Computed values

orthorhombic SnCa2P2 [Cmc21, No. 36] | PBEsol+D3(BJ) | computed energy gap 0.5 eV
trigonal MoTiSSe3 [P3m1, No. 156], +1.6% biaxial strain in the (0001) plane, other dimensions held | GFN1-xTB (tight binding) (remark: doubtful: it relaxed to a cell whose proportions differ from the given one's by over 8%) | computed energy gap 0.0 eV
orthorhombic ZrHfC [Pmn21, No. 31], on the lattice of HfTiC | optB86b-vdW | computed energy gap 0.0 eV
orthorhombic Al2In2NP3 [Pmm2, No. 25], +1.5% uniaxial strain along [010] | HSE | computed energy gap 0.8 eV
rhombohedral TiBaO3 [R3m, No. 160], +2.4% biaxial strain in the (0001) plane, other dimensions held | GGA-PBEsol | computed energy gap 2.5 eV [measured: unstrained TiBaO3 (P4mm): band gap = 3.2 eV]
KAs4O6I [P6/mmm] | HSE | computed energy gap 3.6 eV
cubic SrKAs [F-43m, No. 216], on the lattice of KSrP | RS-DDH | computed energy gap 2.1 eV
stannite Cu2ZnSiTe4 [I-42m], +1.2% biaxial strain in the (100) plane | DFT-LDA (remark: doubtful: the gap is so narrow that the bands may be crossed or inverted) | computed energy gap 0.1 eV [measured: unstrained Cu2ZnSiTe4 (stannite, I-42m): band gap = 1.47 eV (300 K, direct)]
trigonal AlGaNP [P3m1, No. 156], -2.25% uniaxial strain along [11-20] | HSE | computed energy gap 0.0 eV
trigonal Ga2Ta4CN [P-3m1, No. 164] | GGA-PBEsol | computed energy gap 0.0 eV
cubic AuPtScMg [F-43m, No. 216] | DFT-LDA | computed energy gap 0.0 eV
Ti4GaGeN2 [P-6m2] | GGA-PBEsol | computed energy gap 0.0 eV
CdY4Se7 [Cm] | revPBE0 | computed energy gap 2.2 eV
Ti3Pt3GeSi2 [Imm2] | r²SCAN | computed energy gap 1.1 eV
orthorhombic ordered Al0.4Ga0.6N [Imm2, No. 44] | HSE | computed energy gap 3.9 eV [measured: Al0.4Ga0.6N (alloy, wurtzite, P63mc): band gap = 4.22 eV (film, 295 K, optical transmission)]
tetragonal Rb2SeCl4IBr [I4mm, No. 107], +2.4% biaxial strain in the (110) plane, other dimensions held | HSE | computed energy gap 2.5 eV
Sc2Si2O7 [P21/c], on the lattice of Y2Si2O7 | HSE | computed energy gap 6.0 eV
tetragonal ZrScS [P4/nmm, No. 129] | HISS | computed energy gap 0.0 eV
tetragonal InTi3 [I4/mmm, No. 139], +2% uniaxial strain along [001], other dimensions held | rSCAN | computed energy gap 0.0 eV
rhombohedral GaCo3Sc2 [R-3m, No. 166], at 2.5 GPa | GGA-PBEsol | computed energy gap 0.0 eV
Hf2Ir2BiSb [P-4m2] | HSE | computed energy gap 0.9 eV
SrNiAgSi2 [F222] | AM05 | computed energy gap 0.0 eV
trigonal VBaPO6 [P312, No. 149], on the lattice of BaVAsO6 | HSE | computed energy gap 2.7 eV
cubic Li2KSb [Fm-3m, No. 225] | DFT-LDA | computed energy gap 1.4 eV